First-principles data

1. SnSi2O6 [No. 5], +1.6% biaxial strain in the (001) plane: GGA-PBEsol energy relative to the unstrained cell 0.743 meV/atom, mean in-plane stress, positive in tension 0.861 GPa
2. AuScZn2 [No. 225]: vdW-DF-cx elastic constant C44 79.27 GPa, Poisson's ratio (Hill average) 0.331
3. ZrTaSi4 [No. 3]: MACE-MPA-0 (machine-learned potential) bulk modulus 192 GPa
4. SrCaZr2O6 [No. 44]: r²SCAN density 4.976 g/cm³, mean distance to the nearest neighbour 2.156 Å, lattice constant a 5.801 Å, lattice constant b 8.101 Å, lattice constant c 5.768 Å, mean distance from the Zr site to its 6 nearest neighbours 2.098 Å
5. NbAsO5 [No. 129], -2% uniaxial strain along [110]: GGA-PBE energy relative to the unstrained cell 2.280 meV/atom, uniaxial stress, positive in tension -2.553 GPa
6. tetragonal KHF2, +1.5% uniaxial strain along [110]: MACE-MPA-0+D3(BJ) (machine-learned potential) energy relative to the unstrained cell 0.600 meV/atom, uniaxial stress, positive in tension 0.926 GPa
7. Ni2AgSn [No. 225], +1.2% biaxial strain in the (110) plane: LDA density of states within about 0.2 eV of the Fermi level 0.566 states/eV per atom, mean Fermi velocity 6.148 10⁵ m/s
8. K2Te [Fm-3m], at 4 GPa: GGA-PBE volume 38 Å³/atom; vs observed: K2Te (Fm-3m) at ambient pressure: volume = 45.15 Å³/atom (diffraction)
9. PbSnTe2 [No. 51], -0.5% biaxial strain in the (001) plane: r²SCAN lattice constant a 7.851 Å, lattice constant b 4.459 Å, lattice constant c 7.790 Å, density 7.076 g/cm³, mean distance to the nearest neighbour 3.223 Å, shortest distance from Sn to its first shell of neighbours 3.200 Å
10. Ca3CdF8 [No. 65], -3% uniaxial strain along [001]: SevenNet-l3i5 (machine-learned potential) volume 14 Å³/atom
11. PdPt2Ni2 [Imm2]: PET-OMat-S (machine-learned potential) volume 14 Å³/atom
12. TaNbW2Mo2 [Amm2], +1% uniaxial strain along [010]: PET-OMAD-S (machine-learned potential) energy relative to the unstrained cell 1.001 meV/atom, uniaxial stress, positive in tension 2.049 GPa
13. Si3Ge3N8 [No. 6]: HSE computed smallest direct gap 4.715 eV
14. rock-salt SnTe [No. 225]: GGA-PBEsol lattice constant a 6.276 Å, density 6.620 g/cm³, mean distance to the nearest neighbour 3.138 Å; vs observed: a = 6.29 Å (β, cubic), density = 6.45 g/cm³ (cubic)
15. CuAlO2 [No. 156]: GGA-PBE (remark: without LO-TO splitting) top optical phonon 785 cm-1; vs observed: CuAlO2 (rhombohedral delafossite, R-3m): highest zone-centre phonon = 767.2 cm⁻¹ (Raman spectroscopy)
16. Sr2ZrTiO6 [No. 87]: SevenNet-0 (machine-learned potential) energy of formation -3.2 eV/atom
17. CuHfTiP3 [No. 25]: LDA energy of formation -0.8 eV/atom
18. TiCoIrAl [P4mm]: vdW-DF-cx net moment 0.1 μB/atom
19. Ga3AlN2As2 [No. 115]: SevenNet-l3i5 (machine-learned potential) (remark: doubtful: it relaxed to a cell whose proportions differ from the given one's by over 8%) bulk modulus 89 GPa
20. Fe2GaSb [No. 4]: SevenNet-0 (machine-learned potential) lowest optical phonon at the zone centre (negative if imaginary) 75.13 cm⁻¹
21. rock-salt LaSe [Fm-3m]: PET-MAD-S 1.6 (machine-learned potential) longitudinal speed of sound in a polycrystal 4.357 km/s, transverse speed of sound in a polycrystal 2.279 km/s, elastic Debye temperature 248.8 K; vs observed: Debye temperature = 231 K (calorimetric, low-temperature specific heat)
22. Ba2HfNbO6 [No. 123]: PET-MAD-S 1.6 (machine-learned potential) bulk modulus 168 GPa
23. In6Ga2Te7S [No. 38], at 2 GPa: TPSS computed band gap 0.0 eV
24. Zr3Se5S, two-dimensional (2D) nanosheet: HSE03 ionization energy 6.1 eV
25. GeSi2O6 [No. 5], +0.8% biaxial strain in the (100) plane: GGA-PBE (remark: doubtful) hole mass (harmonic mean over directions) 3.392 m_e
26. ZrNb2 [No. 69]: GGA-PBE lattice constant a 3.360 Å, lattice constant b 4.930 Å, lattice constant c 14.20 Å, density 7.821 g/cm³, mean distance to the nearest neighbour 2.808 Å
27. Cu4In3GaO8 [P2/m], +1% uniaxial strain along [100]: GGA-PBEsol (remark: doubtful) hole mass (harmonic mean over directions) 2.710 m_e
28. Ag2Te [No. 64]: GGA-PBEsol volume 23 Å³/atom; vs observed: Ag2Te (P21/c): volume = 22.61 Å³/atom (diffraction)
29. Eu2CrC4 [No. 72]: PBE+U net moment 1.5 μB/atom
30. 2H-AlP, -1% uniaxial strain along [1-100]: GGA-PBEsol mean transverse strain 0.265 %
31. MgZnSiO4 [C2/m], -3% uniaxial strain along [010], other dimensions held: GGA-PBE (remark: doubtful) hole mass (harmonic mean over directions) 3.188 m_e
32. Gd2EuO3 [No. 44]: MACE-MPA-0 (machine-learned potential) energy of formation -2.9 eV/atom